Calculations on rhombohedral Al3Ga4Sb7 (space group R3m) with HISS yield a theoretical smallest valence-to-conduction band gap at the same k-point of 1.436 eV and a harmonic average of the effective mass of holes over crystal directions of 0.159 m₀.
Calculations on alpha-cristobalite SiO2 (space group P41212) (+3% uniaxial strain along [001]) with HSE06 hybrid DFT yield a theoretical smallest valence-to-conduction band gap at the same k-point of 7.337 eV, an energy difference ΔE with respect to the unstrained lattice of 1.975 meV/atom and a uniaxial tensile stress (negative in compression) of 1.419 GPa. Experiment gives unstrained SiO2 (P42/mnm) an optical gap of 8.75 eV (single crystal, 290 K, optical absorption threshold).
With HISS, we obtain for monoclinic Cu2Ba4AsP (space group P2/m) (on the lattice of Ba4Au2AsP) a theoretical smallest valence-to-conduction band gap at the same k-point of 1.378 eV.
With HSE06 hybrid DFT, we obtain for tetragonal CsIF (space group I4/mmm) a theoretical smallest valence-to-conduction band gap at the same k-point of 3.139 eV.
With HSE06 hybrid DFT, we obtain for MgCd4SeTe4 (space group Imm2) a theoretical smallest valence-to-conduction band gap at the same k-point of 1.654 eV.
Calculations on orthorhombic ordered Ga0.5Al0.5As (space group Pmm2) (on the lattice of GaAlP2) with HSE06 hybrid DFT yield a theoretical smallest valence-to-conduction band gap at the same k-point of 1.822 eV.
With B3PW91, we obtain for BaBiO2I (space group I4mm) a theoretical smallest valence-to-conduction band gap at the same k-point of 3.466 eV.
With B3LYP, we obtain for orthorhombic CuC2N3 (space group Cmcm) (+2% biaxial strain in the (001) plane, other dimensions held) a theoretical smallest valence-to-conduction band gap at the same k-point of 4.547 eV.
Calculations on orthorhombic SiTe2 (space group Ibam) with HSE12s yield a theoretical smallest valence-to-conduction band gap at the same k-point of 0.876 eV.
Calculations on pyrite-type SnO2 (space group Pa-3) with DFT (PBEsol) yield a theoretical smallest valence-to-conduction band gap at the same k-point of 0.923 eV. Experimentally, SnO2 (P42/mnm) has a band gap of 3.5 eV (n-type electrode).
Calculations on cubic PbHf3O8 (space group P-43m) with r2SCAN+SOC yield a theoretical smallest valence-to-conduction band gap at the same k-point of 2.953 eV.
With PBE0, we obtain for orthorhombic Al2Se3 (space group Imm2) a theoretical smallest valence-to-conduction band gap at the same k-point of 3.193 eV. Experiment gives Al2Se3 (defect wurtzite, P63mc) a band gap of 3.1 eV (300 K).
With r2SCAN meta-GGA, we obtain for tetragonal ZnCu2I4 (space group I-42m) (-1% uniaxial strain along [100]) a theoretical smallest valence-to-conduction band gap at the same k-point of 2.115 eV. When ZnCu2I4 (I-42m) is measured, the band gap is 3.1 eV (film, optical absorption).
Calculations on cubic Ta2NaRbO6 (space group Fm-3m) with r2SCANh yield a theoretical smallest valence-to-conduction band gap at the same k-point of 3.402 eV.
Calculations on ZB GaAs with revTPSS yield a theoretical smallest valence-to-conduction band gap at the same k-point of 0.654 eV. As measured, it has a band gap of 1.42 eV (cubic, direct).
With vdW-DF3-opt2, we obtain for Li3AgGe2O6 (space group P21) a theoretical smallest valence-to-conduction band gap at the same k-point of 1.417 eV.
Calculations on Ba2LaTaO6 (space group R-3) (-1.2% biaxial strain in the (10-10) plane) with HSE06 hybrid DFT yield a theoretical smallest valence-to-conduction band gap at the same k-point of 5.268 eV, an energy difference ΔE with respect to the unstrained lattice of 2.058 meV/atom and an average in-plane stress (tensile positive) of -2.020 GPa.
With HSE06 hybrid DFT, we obtain for wurtzite AlN (-2.4% biaxial strain in the (11-20) plane, other dimensions held) a theoretical smallest valence-to-conduction band gap at the same k-point of 6.025 eV. Experimentally, unstrained AlN (P63mc) has a band gap of 6.3 eV (direct).
With MN12-SX, we obtain for tetragonal PtCs2F4Cl2 (space group I4/mmm) (+2% uniaxial strain along [001]) a theoretical smallest valence-to-conduction band gap at the same k-point of 3.877 eV.
With HSE06 hybrid DFT, we obtain for monoclinic NbTaBaO6 (space group Cm) (+1.5% uniaxial strain along [001], other dimensions held) a theoretical smallest valence-to-conduction band gap at the same k-point of 5.308 eV.
Calculations on Sr2HgO3 (space group R-3m) (on the lattice of Ba2HgO3) with HSE06 hybrid DFT yield a theoretical smallest valence-to-conduction band gap at the same k-point of 3.363 eV.
With r2SCAN0, we obtain for triclinic CdZn3SSe2Te (space group P1) (+1.6% uniaxial strain along [001]) a theoretical smallest valence-to-conduction band gap at the same k-point of 2.878 eV.
Calculations on trigonal ZnCdSSe (space group P3m1) (-2.4% biaxial strain in the (0001) plane, other dimensions held) with HSE06 hybrid DFT yield a theoretical smallest valence-to-conduction band gap at the same k-point of 2.273 eV, an energy difference ΔE with respect to the unstrained lattice of 12.61 meV/atom and an average in-plane stress (tensile positive) of -3.632 GPa. In experiments on Cd0.5Zn0.5S0.5Se0.5 (wurtzite, P63mc), the band gap is 2.45 eV (film, 300 K, optical transmission).
With SCAN, we obtain for tetragonal AlAgSiSe4 (space group I-4) a theoretical smallest valence-to-conduction band gap at the same k-point of 2.815 eV.
With PBE0, we obtain for rhombohedral Zn2Hg3Se2Te3 (space group R3m) a theoretical smallest valence-to-conduction band gap at the same k-point of 0.592 eV.
Calculations on trigonal YLaO3 (space group P3m1) (-2.25% biaxial strain in the (0001) plane) with SCAN yield a theoretical smallest valence-to-conduction band gap at the same k-point of 4.968 eV.
With r2SCAN meta-GGA, we obtain for rhombohedral ordered Sc0.5In0.5N (space group R3m) a theoretical smallest valence-to-conduction band gap at the same k-point of 1.291 eV.
With r2SCAN+rVV10, we obtain for hexagonal SnS (space group P63mc) a theoretical smallest valence-to-conduction band gap at the same k-point of 0.629 eV. In the lab, SnS (α, orthorhombic) shows a smallest direct gap of 1.3 eV.
With MS-B86bl, we obtain for beta-GaS (space group P63/mmc) (+1% uniaxial strain along [11-20]) a theoretical smallest valence-to-conduction band gap at the same k-point of 2.052 eV. In the lab, unstrained GaS (P63/mmc) shows a smallest direct gap of 2.79 eV (powder, diffuse reflectance).
With rev-vdW-DF2, we obtain for monoclinic V2SrO6 (space group C2/m) (at 2 GPa) a theoretical smallest valence-to-conduction band gap at the same k-point of 2.461 eV.
With MS0, we obtain for rhombohedral Pb7SSe5Te (space group R3m) a theoretical smallest valence-to-conduction band gap at the same k-point of 0.462 eV.
With DSH, we obtain for monoclinic Bi2RbTlS4 (space group C2) a theoretical smallest valence-to-conduction band gap at the same k-point of 2.037 eV.